First-principles data

Crystal, Symmetry, Theory, Remark, Result, experiment
Mn₃KO₆, No. 12, r²SCAN+U, -, shear modulus 35 GPa; Young's modulus 90 GPa, -
V₄Ni₂O₉, No. 9, the RPA on the spins' coupling (on r²SCAN+U's orbitals), -, lead of parallel spins by the RPA -25 meV per magnetic atom, -
Ga₃Fe₂, No. 164, r2SCAN, -, bulk modulus 108 GPa, -
rock-salt MgSe, Fm-3m, HSE06, -, calculated least direct gap 3.59 eV; calculated band gap with spin-orbit coupling 2.52 eV, "MgSe (zinc blende, F-43m): band gap = 4.05 eV (300 K); MgSe (zincblende, F-43m): band gap = 4.0 eV"
VSb4O12, P1, r²SCAN+U, -, calculated band gap 1.60 eV, -
Ni₇P₆O₂₄, No. 2, r²SCAN+U+rVV10, the magnetic order is undecided, largest atomic moment 1.69 μB; magnetisation 0.30 T; size of the spin polarisation at Fermi level 100 %; lead of parallel spins over the best other order 2 meV per magnetic atom, -
Ni₁₃La₃B₂, No. 191, r2SCAN, -, bulk modulus 151 GPa, -
KCr₃S₂O₁₄H₆, No. 166, r²SCAN+U, -, density 3.12 g/cm³; energy above competing phases -24 meV/atom, -
Cu₃SiO₄, No. 121, HSE06, -, calculated least direct gap 0.64 eV, -
pyrostilpnite (silver orthothioantimonite), -, HSE06, -, energy of formation -0.21 eV per atom, "Ag3SbS3 (R3c): formation enthalpy = -141 kJ/mol (powder, 298 K, EMF with solid electrolyte)"
GaVMn₂, No. 225, PBEsol+DMFT at 600 K with a fixed double counting, -, "magnetic ions' share of the states at the poorer edge of the gap by DMFT, taken as 0 if there is no gap or a wide band sets it 0.00 %; mean lasting moment of the Mn atoms by DMFT 1.69 μB", -
AlRhLa, No. 62, r2SCAN, -, net moment 0.00 μB per atom, -
Na2CdCl4, Pbam, r²SCAN+rVV10, -, density 3.11 g/cm³; energy above competing phases 4 meV/atom; cohesive energy 3.09 eV/atom, -
BaSnTeO6, P312, r2SCAN, -, shear modulus 41 GPa; Young's modulus 108 GPa, -
IrLu₂Ge₂, No. 12, r2SCAN, -, density 11.69 g/cm³; energy above competing phases -6 meV/atom; cohesive energy 5.68 eV/atom; states at Fermi level 0.36 per eV per atom, -
Mn₂Li₄Si₃O₁₀, No. 15, the RPA on the spins' coupling (on r²SCAN+U's orbitals), too small to rank the orders, lead of parallel spins by the RPA -2 meV per magnetic atom, -